Computed values

- SiGeS4 (I41/a): MACE-MPA-0+D3(BJ) (machine-learned potential) arithmetic mean of the Voigt and Reuss shear moduli 12.95 GPa, E_VRH 32.68 GPa, maximum zone-centre vibrational frequency of the computational cell 531.2 1/cm, ΔH_mix relative to GeS2 (P42/nmc) and SiS2 (P42/nmc) -10.78 meV atom⁻¹, ν (Hill average) 0.261
- tetragonal V3Nb (P4/mmm), on the lattice of V3W: HISS+SOC calculated band-gap energy 0.00 eV
- Ca3Tl3SeS2Cl3 (Cm), -2% uniaxial strain along [100]: r2SCAN+rVV10 calculated smallest direct gap 3.067 eV
- tetragonal LaAu2Ge2 (I4/mmm): HSE06 hybrid DFT DOS near E_F (about ±0.2 eV) 0.210 states/eV per atom
- tetragonal Mg5CdZn4Sn2 (I4/mmm), +2.4% biaxial strain in the (001) plane: v2-sregTM DOS near E_F (about ±0.4 eV) 0.357 states/eV per atom
- tetradymite-type Bi2Te2Se (R-3m): r2SCAN+D3(BJ) (remark: without LO-TO splitting) highest phonon wavenumber at q = 0 (without LO–TO splitting) 155 1/cm [expt.: highest zone-centre phonon 154.6 cm⁻¹ (ordered tetradymite, quintuple layers Te-Bi-Se-Bi-Te, single crystal, 10 K, Raman scattering)]
- cubic MnPd2Pb (Fm-3m): PBEsol+DMFT max. long-lived d moment (PM state) 4.026 μ_B, largest instantaneous d-electron local moment 4.096 μ_B
- Ge7C (Pm): DFT (PBEsol) lowest zone-centre optic mode frequency (negative when imaginary) 47.46 1/cm
- BaSr3Cl4F4 (I4mm): r2SCAN meta-GGA (remark: doubtful) directional harmonic mean hole mass ⟨1/m_h*⟩⁻¹ 1.219 m_e
- monoclinic CsI2 (C2/m), -2% biaxial strain in the (100) plane: DFT (PBEsol) (remark: without LO-TO splitting) highest phonon wavenumber at q = 0 (without LO–TO splitting) 161 1/cm
- monoclinic Ba2CaMgZn2Se6 (C2/m): r2SCAN meta-GGA direction-averaged optical dielectric constant 5.526, directionally averaged long-wavelength refractive index 2.351
- TiWC (Pmn21): PET-OMAD-S (machine-learned potential) lowest zone-centre optic mode frequency (negative when imaginary) 110.5 1/cm